- scheelite-type zirconium germanate: PBEsol theoretical E_g 3.91 eV
- ordered Mg0.5Zn0.5In2S4 [#216]: PBEsol+D3(BJ) energy relative to the composition-weighted average of MgIn2S4 and ZnIn2S4 in their Fd-3m forms 2.757 meV/atom, modulus of rigidity (Hill average) 24.74 GPa, aggregate Young's modulus Y (VRH) 67.05 GPa, highest zone-center phonon frequency of the computed cell 371.3 cm-1, Poisson's ratio from the Hill-averaged bulk and shear moduli 0.355, longitudinal sound speed in the polycrystalline material 4.989 km/s
- Sb2Ge3O9, Si substituting for Ge in a sheet, 1 in 6: PBEsol electron affinity 2.33 eV
- ordered Sn0.25Si0.25Ge0.5 [#160], Sb substitutional on Si (site 2 of 2), site fraction 1/8: PBEsol lattice constant a 4.159 Å, lattice constant c 40.55 Å, ⟨d⟩ from the doped site to its 4 NNs 2.686 Å, change in average atomic volume 2.049 %
- AlCu [#123], (110) facet, film 7.9 angstroms in thickness: PBEsol E_surf 1.28 J m⁻²
- titanium dioxide-II [#60], (001) facet, film 7.4 angstroms in thickness: PBE theoretical E_g 2.12 eV; vs measured: TiO2 (Pbcn): band gap = 3.18 eV (powder, nanostructure, valence-loss EELS and UV-VIS diffuse reflectance)
- ordered Si0.5Ge0.5O2 [#173]: rigid-ion Morse (force field) (remark: doubtful) highest zone-center phonon frequency of the computed cell 1112 cm-1
- InAl2GaO6 [R3]: PBEsol modulus of rigidity (Hill average) 101.4 GPa, aggregate Young's modulus Y (VRH) 262.1 GPa, elastic constant C11 382.8 GPa, elastic constant C12 168.5 GPa, elastic constant C13 117.8 GPa, elastic constant C33 334.4 GPa
- Sr2FeO3Cl [#129], (100) facet, film 7.7 angstroms in thickness: HSEsol (remark: not the ground state; doubtful: differences from other cells or methods may come from unequal k-meshes, smearings or other settings) largest local spin magnetic moment μ_spin 3.884 μB
- In2TeS [Pmn21], (100) surface, 8.5 Å film: PBEsol IP 5.34 eV
- Ti3Co3Ge2Si [#174], As substitutional on Ge (next to 3 Co and 6 Ti), dopant: As, 16.7%: PBEsol electronic density of states near the Fermi level (within about 0.4 eV) 0.774 states/eV per atom
- SnBiSbTe4 [#160]: MS2 (remark: doubtful: the gap is so narrow that the bands may be inverted) electron effective mass m* 0.12 m_e
- Ag2CuSn [Pmn21]: PET-OMat-S (machine-learned potential) modulus of rigidity (Hill average) 18.77 GPa, aggregate Young's modulus Y (VRH) 52.29 GPa, Poisson's ratio from the Hill-averaged bulk and shear moduli 0.393, longitudinal sound speed in the polycrystalline material 3.386 km/s, S-wave velocity of the polycrystalline material 1.423 km/s, θ_D from the mean sound velocity 183.4 K
- Lu3AlO6 [#148]: r2SCAN reciprocal of the direction-averaged inverse hole effective mass 2.076 m_e, modulus of rigidity (Hill average) 80.58 GPa, aggregate Young's modulus Y (VRH) 209.9 GPa, elastic constant C11 312.1 GPa, elastic constant C12 109.8 GPa, elastic constant C13 130.1 GPa
- Na6SiTe [#187], (11-20) facet, film 13.3 angstroms in thickness: PBE theoretical E_g 0.00 eV
- Zr3TiLi4 [I4mm]: PBEsol average volume per atom 20.2 Å³ per atom
- GeCrTe3 [R-3], sheet, 2 layers: HSEsol electron affinity 4.46 eV
- weberite-type La3TaO7 [Cmcm]: WC theoretical E_g 3.47 eV; vs measured: band gap = 4.6 eV (orthorhombic weberite)
- Al4SnO8 [#12], neutral Al vacancy (4-fold site), 26-site supercell: PBE+D3(BJ) theoretical maximum gap around the Fermi energy 3.146 eV, theoretical energy gap between occupied and unoccupied states 0.000 eV
- Y4AgHg2In [#166], (11-20) facet, film 7.8 angstroms in thickness: r2SCAN electronic density of states near the Fermi level (within about 0.2 eV) 0.885 states/eV per atom
- Cs2AgAlCl6 [#225], neutral Ag vacancy, 40-site supercell: HSE06 theoretical maximum gap around the Fermi energy 3.666 eV, theoretical energy gap between occupied and unoccupied states 0.283 eV, net spin magnetization integrated over the cell 1 μB, largest local spin magnetic moment μ_spin 0.139 μB
- NbW3S7Se [#156], neutral S on the W site (site 3 of 3), 36-atom cell, chemical potentials of the pure elements: rev-vdW-DF2 defect formation enthalpy ΔH_f 5.27 eV
- CaH2O2 [P-3m1], sheet, 1 layer: PBE+D3(BJ) IP 4.89 eV
- W2Re [Fmmm], (001) surface, 6.6 Å film: revPBE (remark: doubtful: it includes the strain energy of another functional's geometry) E_surf 3.30 J m⁻²